Calculated properties

Task: estimate the PBE+D3(BJ) result for W3TaS7Se (space group P3m1).
Answer: V/N 18 Å³ per atom

Task: estimate the rVV10 result for SnHfS₃Se (space group P3m1).
Answer: calculated minimum direct energy gap 1.167 eV

Q: What does GGA-PBE give for ordered CsBr₀.₅I₀.₅ (space group P4/mmm) (-1% biaxial strain in the (001) plane)?
A: The static dielectric constant is 9.

Q: What does r²SCAN give for hcp La (-0.8% biaxial strain in the (0001) plane)?
A: The V/N is 38 Å³ per atom.
Measurements on unstrained La (Fm-3m) find a volume of 37.30 Å³/atom (diffraction).

Task: estimate the GGA-PBEsol result for rocksalt PbTe (space group Fm3̄m) (+2.4% biaxial strain in the (111) plane).
Answer: ΔE vs. the undeformed cell 6.936 meV atom⁻¹ and direction-averaged in-plane stress σ_ip (positive for tension) 1.402 GPa

Q: What does MACE-MPA-0 (machine-learned potential) give for ZnCdGa4O8 (space group F-43m)?
A: The min. optical phonon freq. at Γ (imag. as negative) is 119.6 cm-1.

Task: estimate the LDA result for NbZr₉ (space group P6̄m2) (at 10 GPa).
Answer: V/N 20 Å³ per atom

Q: What does r²SCAN give for B2 IrAl (space group Pm-3m) (at 3 GPa)?
A: The DOS within ~0.2 eV of E_F is 0.224 states/eV per atom, the ⟨v_F⟩ is 5.154 10⁵ m/s and the T_m is 2785 K.
As measured, IrAl (Pm-3m) at ambient pressure has a melting point of 2393 K (phase-diagram study by thermal analysis).

Q: What does LDA give for beta-MoSi₂ (space group P6₂22)?
A: The min. optical phonon freq. at Γ (imag. as negative) is 199.7 cm-1.

Q: What does LDA give for PbCuLiN₂ (space group P4̄m2) (at 8 GPa) (remark: doubtful)?
A: The DOS within ~0.2 eV of E_F is 0.093 states/eV per atom.

Task: estimate the r²SCAN result for Hf₂WSiO₈ (space group Pm).
Answer: V/N 11 Å³ per atom

Q: What does LDA give for AgMo₃ (space group P2/m)?
A: The V/N is 15 Å³ per atom.

Task: estimate the MACE-MPA-0 (machine-learned potential) result for ordered Si₀.₂₅Ge₀.₇₅ (space group P6̄m2) (+1% uniaxial strain along [1-100]).
Answer: ΔE vs. the undeformed cell 0.823 meV atom⁻¹ and uniaxial stress (tension positive) 1.161 GPa

Task: estimate the r²SCAN result for a 2D sheet of MoS₂ (+1% uniaxial strain along a shortest lattice vector).
Answer: ΔE vs. the undeformed cell 1.043 meV atom⁻¹ and in-plane uniaxial stress (+ tensile, − compressive) 1.248 N/m

Q: What does GGA-PBE give for GeSi₂ (space group Imma) (at 6 GPa) (remark: doubtful)?
A: The conduction-band effective mass is 0.30 m_0.

Task: estimate the GGA-PBEsol result for InGa2ScN4 (space group P-42m) (-2% uniaxial strain along [100]).
Answer: V/N 13 Å³ per atom

Task: estimate the PET-OMat-S (machine-learned potential) result for Fe₂CeDySi₂ (space group P4mm) (+1% biaxial strain in the (001) plane).
Answer: ΔE vs. the undeformed cell 2.265 meV atom⁻¹ and direction-averaged in-plane stress σ_ip (positive for tension) 2.009 GPa

Task: estimate the LDA result for face-centered cubic Pd.
Answer: V/N 14 Å³ per atom
As measured, Pd (Fm-3m) has a volume of 14.75 Å³/atom (diffraction).

Task: estimate the GGA-PBEsol result for ordered Cd₀.₅Hg₀.₅Se (space group Cm).
Answer: Se-site bond length averaged over the 4 nearest neighbours 2.645 angstrom

Q: What does PBE0 give for ordered Sc₀.₅In₀.₅N (space group R3̄m)?
A: The calculated E_gap is 3.8 eV.

Task: estimate the r²SCAN result for PdZnP4 (space group Pc) (remark: doubtful: it includes the strain energy of another functional's geometry).
Answer: heat of formation -0.3 eV atom⁻¹

Task: estimate the PET-MAD-S 1.6 (machine-learned potential) result for Hf2Nb3CN4 (space group Cm) (remark: without LO-TO splitting).
Answer: highest optical phonon frequency at Γ 646 cm-1

Task: estimate the PET-MAD-S 1.6 (machine-learned potential) result for B11 ZrAg (space group P4/nmm).
Answer: V/N 20 Å³ per atom
When it is measured, the volume is 19.85 Å³/atom (diffraction).

Task: estimate the HSE06@PBE result for hexagonal La2O3 (space group P-3m1) (+3% uniaxial strain along [11-20], other dimensions held).
Answer: calculated E_gap 5.6 eV
Experiment gives unstrained La2O3 (hexagonal, P-3m1) a band gap of 5.8 eV.